DFT results

Within PBEsol, body-centered cubic K (P = 4 GPa) is found to have a bulk elastic modulus of 16 GPa. In experiments on K (Im-3m) at ambient pressure, the bulk modulus is 3.1 GPa (293 K).
AlB2-type NbB2 (P6/mmm) (-1% uniaxial strain along [0001]) was studied in WC, where its electronic density of states near the Fermi level (within about 0.2 eV) equals 0.328 states/eV per atom, its average Fermi velocity equals 8.309 10⁵ m/s, its E(ε) − E(0) equals 1.166 meV/atom and its stress along the uniaxial loading direction (positive for tension) equals -3.609 GPa.
VZrB2 (P4/mmm, no. 123) was studied in PBE, where its volume equals 12 A^3/atom.
θ-Al2Cu (I4/mcm) (at 1.5 GPa) was studied in PET-OMAD-S (machine-learned potential), where its bulk elastic modulus equals 109 GPa. In experiments on Al2Cu (I4/mcm) at ambient pressure, the bulk modulus is 113.4 GPa (4.2 K, ultrasonic pulse-echo).
Within PET-MAD-S 1.6+D3(BJ) (machine-learned potential), AlInPAs (P3m1, no. 156) (+1.5% equibiaxial strain in (0001)) is found to have a volume of 25 A^3/atom.
shandite-type Ni3Pb2Se2 (R-3m) was studied in PBEsol, where its volume equals 18 A^3/atom. In the lab, it shows a volume of 18.59 Å³/atom (diffraction).
CsCl-type SiOs was studied in r2SCAN, where its volume equals 13 A^3/atom. Experiment gives SiOs (P213) a volume of 13.22 Å³/atom (diffraction).
Within PET-OMAD-S (machine-learned potential), TlYTe2 (R-3m, no. 166) is found to have a lattice thermal conductivity at 300 K, averaged over x, y and z of 1.138 W/m·K, a phonon thermal conductivity κph in the plane normal to c at 300 K of 1.153 W/m·K, a c-axis lattice thermal conductivity at 300 K of 1.108 W/m·K and a direction-averaged lattice contribution to the thermal conductivity at 300 K with every element isotopically pure of 1.139 W/m·K.